Simulation summary

LuFe2O4 (R-3m, #166)
functional: r²SCAN+U
average volume per atom: 12.3 Å³ per atom
experiment: volume = 12.34 Å³/atom (diffraction)

Sm2Rh2Sn (P4/mbm, #127)
functional: r2SCAN
theoretical density: 9.53 g/cc
E_hull (compound itself excluded from the hull): 60 meV/atom
DOS at EF: 0.70 per eV per atom